Compound, Symmetry, Case, Functional, Remark, Result, expt.
FeCdBaH6, F-43m, -, HSE06, -, calculated band gap 2.86 eV, -
InGaAl8P10, Cm, -, PBE, doubtful, mean electron effective mass 0.35 electron masses, -
Ni2PdPtGe4, Pm, -3.6% uniaxial strain parallel to [010], PBEsol, -, longest distance from Pt to its first shell of neighbours 2.957 Å; mean transverse strain 1.517 %, -
CoFeO4, -, "2D sheet, strained +1% along both in-plane axes", PBEsol, -, mean distance to the nearest neighbour 1.861 Å; height between the outermost atoms 1.884 Å; longest distance from O to its first shell of neighbours 1.875 Å, -
AlIn4As5, Cm, "+3% [010] uniaxial strain, lateral dimensions fixed", PBEsol, -, "energy relative to the unstrained cell 7.299 meV/atom; uniaxial stress, positive in tension 2.854 GPa", -
TaGe, F-43m, -, PBE, -, density of states within about 0.2 eV of the Fermi level 0.841 states/eV per atom; mean Fermi velocity 3.756 10⁵ m/s; elastic constant C11 97.84 GPa; elastic constant C12 84.62 GPa; elastic constant C44 -11.62 GPa, -
Ni2BaP2O8, R-3, -, PBEsol, -, lattice constant a 4.768 Å; lattice constant c 23.24 Å; density 4.842 g/cm³; mean distance to the nearest neighbour 1.724 Å, "a = 4.81, c = 23.22 Å (4.2 K)"
hexagonal-diamond Ge, -, -, PET-OMat-S (machine-learned potential), without LO-TO splitting, highest zone-center phonon frequency 276 cm⁻¹, "highest zone-centre phonon = 299 cm⁻¹ (4-layer polytype, powder, Raman)"
B2NP, R3m, -, rSCAN, -, mean electron effective mass 0.40 electron masses, -
Zr3Si4C3Ge4, R3m, -, LDA, -, density of states within about 0.4 eV of the Fermi level 0.453 states/eV per atom, -
W3Mo, Fm-3m, fixed Nb3Mo cell, LDA (VWN), -, density of states within about 0.2 eV of the Fermi level 0.569 states/eV per atom, -
ZnNiCaF6, P-31c, -, PBE+U, -, largest spin moment on one atom 1.840 μB, -